First-principles data

1. orthorhombic Y3GaSe2 in No. 71, -2% isotropic strain within the (001) plane: HSE03 calculated band gap 0.00 eV
2. trigonal MgBeZn2Se4 in No. 156: SevenNet-0 (machine-learned potential) minimum optical phonon frequency ω_min at the Γ point (imaginary modes negative) 45.18 cm⁻¹
3. Sb2Te2SeS in P-1: vdW-DF3-opt2 calculated band gap 0.00 eV
4. tetragonal AgGa2Ge in No. 123: GGA-PBEsol elastic tensor component C33 99.23 GPa, elastic tensor component C44 9.07 GPa, direction-averaged Drude plasma frequency 9.397 eV, ħω_p,ab 9.192 eV, c-axis Drude plasma frequency 9.794 eV, product of resistivity and electron mean free path, averaged over directions 7.581 10⁻¹⁶ Ω m²
5. rhombohedral ordered Mg0.5Cd0.5Se in No. 160, [0001] axis strained uniaxially by -1.2%: r²SCAN strain energy 0.815 meV atom⁻¹, uniaxial stress (+ tensile, − compressive) -0.734 GPa
6. Zn2Cd2Se3Te in Pm: r²SCAN D_calc 5.500 g/cm^3, mean distance to the closest neighbouring atom 2.552 Å, cell length a 7.032 Å, lattice parameter b 4.229 Å, unit cell dimension c 7.311 Å, β (conventional cell) 90.04 degrees
7. tetragonal Pd5Ni in No. 123: HISS (remark: doubtful; without LO-TO splitting) highest Γ-point phonon frequency 242 cm⁻¹
8. trigonal HfNb2Au9 in No. 164: GGA-PBEsol (remark: doubtful: two programs disagree under PBEsol) mean density of states in a window of roughly ±0.4 eV centred on EF 1.381 states/eV per atom
9. tetragonal Ag2PbSiTe4 in No. 121: DD-RSH-CAM calculated band gap 0.83 eV
10. orthorhombic SrLaPd4As4 in No. 65: GGA-PBEsol mean density of states in a window of roughly ±0.4 eV centred on EF 0.379 states/eV per atom, mixing enthalpy with respect to I4/mmm SrPd2As2 and I4/mmm LaPd2As2 2.469 meV atom⁻¹, Voigt–Reuss–Hill shear modulus 40.02 GPa, E_VRH 106.7 GPa, highest zone-center phonon frequency of the computed cell 235.6 cm⁻¹, Poisson's ratio from the Hill-averaged bulk and shear moduli 0.333
11. In4PAs2Sb in P-4m2: LDA Voigt–Reuss–Hill shear modulus 26.89 GPa, E_VRH 70.15 GPa, elastic tensor component C11 100.5 GPa, elastic tensor component C12 31.57 GPa, elastic tensor component C13 47.67 GPa, elastic tensor component C33 82.57 GPa
12. cubic Zr3AuN in No. 221: GGA-PBEsol (remark: without LO-TO splitting) highest Γ-point phonon frequency 594 cm⁻¹
13. CaF2 in Fm-3m: vdW-DF3-opt1 volume per atom 13.2 Å³ per atom [observed: volume = 13.58 Å³/atom (diffraction)]
14. cubic Cs3TaS4 in No. 217: r²SCAN calculated smallest valence-to-conduction band gap at the same k-point 3.098 eV
15. L12 NiPt3 in No. 221: GGA-PBEsol (remark: without LO-TO splitting) highest Γ-point phonon frequency 213 cm⁻¹
16. cubic IrRhHgGa in No. 216: GGA-PBEsol minimum optical phonon frequency ω_min at the Γ point (imaginary modes negative) 120.1 cm⁻¹